First-principles data

Crystal, Space group, experiment, Method, Remark, Result
BBeGaS4, I-4, -, the RPA on formation and cohesion (on PBEsol's orbitals), -, formation energy in the random phase approximation -0.86 eV per atom; cohesive energy E_coh from ACFDT-RPA 4.01 eV per atom
ZrNiAl-type LaPtSn, -, -, the RPA on formation and cohesion (on PBEsol's orbitals), from white Sn, formation energy in the random phase approximation -1.13 eV per atom
InPd2Sc2, P4/mbm, -, the RPA on formation and cohesion (on PBEsol's orbitals), from fcc In, formation energy in the random phase approximation -0.86 eV per atom
Ni2Si2Y, I4/mmm, -, the RPA on formation and cohesion (on PBEsol's orbitals), -, formation energy in the random phase approximation -0.82 eV per atom
Ca2Pt2Zn, Immm, -, the RPA on formation and cohesion (on PBEsol's orbitals), -, formation energy in the random phase approximation -0.86 eV per atom
NaCl-type SbSc, -, "formation enthalpy = -224 kJ/mol (298 K, direct synthesis calorimetry), cohesive energy = 774 kJ/mol (heats of formation)", the RPA on formation and cohesion (on PBE's orbitals), -, formation energy in the random phase approximation -1.05 eV per atom; cohesive energy E_coh from ACFDT-RPA 4.23 eV per atom
Heusler Cu2InTi, -, -, the RPA on formation and cohesion (on PBEsol's orbitals), from hcp Ti and fcc In, formation energy in the random phase approximation -0.18 eV per atom
half-Heusler PtSbSc, -, -, the RPA on formation and cohesion (on PBE's orbitals), -, formation energy in the random phase approximation -1.24 eV per atom